DFT results

Task: estimate the LDA result for trigonal Y2SSeH2 (space group #164).
Answer: computed largest spacing between adjacent energy levels near the Fermi level 1.804 eV and computed gap between the highest occupied and lowest unoccupied levels 1.804 eV

Q: What does r2SCAN give for a Te-on-In substitution (TeIn) in zinc-blende indium(III) arsenide (space group #216) (1 out of 16)?
A: The computed largest spacing between adjacent energy levels near the Fermi level is 0.361 eV and the computed gap between the highest occupied and lowest unoccupied levels is 0.000 eV.
As measured, undoped InAs (zinc blende, F-43m) has a band gap of 0.42 eV.

Q: What does r2SCAN+D3(BJ) give for a Zr-on-Nb substitution (ZrNb) (4-fold site) in orthorhombic sodium triniobate (NaNb3O8) (space group #59) (1 out of 12)?
A: The computed largest spacing between adjacent energy levels near the Fermi level is 2.513 eV and the computed gap between the highest occupied and lowest unoccupied levels is 0.426 eV.

Task: estimate the PBE0 result for a neutral native As interstitial (As_i) in monoclinic In2Ga2AsSb3 (space group #6) (32-site supercell).
Answer: computed largest spacing between adjacent energy levels near the Fermi level 0.959 eV, computed gap between the highest occupied and lowest unoccupied levels 0.959 eV, total magnetization of the cell 1 μB and largest single-site spin moment (m_max) 0.190 μB

Task: estimate the HSE06 result for Cu substituting for Fe in AgFe2GaTe4 (space group I-42m) (1 in 8).
Answer: computed largest spacing between adjacent energy levels near the Fermi level 1.428 eV, computed gap between the highest occupied and lowest unoccupied levels 0.000 eV and largest single-site spin moment (m_max) 3.479 μB

Q: What does PBE0 give for orthorhombic magnesium cadmium mercury selenide MgCdHg6Se8 (space group #38)?
A: The computed largest spacing between adjacent energy levels near the Fermi level is 0.861 eV and the computed gap between the highest occupied and lowest unoccupied levels is 0.861 eV.

Task: estimate the HSE06 result for a Cl-on-O substitution (ClO) (site 1 of 3) in monoclinic calcium hafnium lead oxide Ca2HfPbO6 (space group #14) (1 out of 24).
Answer: computed largest spacing between adjacent energy levels near the Fermi level 2.550 eV and computed gap between the highest occupied and lowest unoccupied levels 0.000 eV

Q: What does HISS give for Cl substituting for S (next to 1 Sb) in Rb2Ba3Cu2Sb2S10 (space group P-1) (1 in 20) (remark: doubtful)?
A: The computed largest spacing between adjacent energy levels near the Fermi level is 1.409 eV.